DFT results

Crystal  Space group  System  Theory  Volume [Å³/atom]  experiment
Cd4ZnHgTe6  Pm, #6  ε_[010] = +1.5%, uniaxial  r2SCAN  34  -
TiO2  P42/nmc, #137  -  SevenNet-0 (machine-learned potential)  10  TiO2 (P42/mnm): volume = 10.41 Å³/atom (diffraction)
Nb6AlAs  Pm-3  -  PET-MAD-S 1.6 (machine-learned potential)  17  -
Nb4CN3  P3m1, #156  biaxially strained by -1.5% in the (0001) plane  PBE  13  -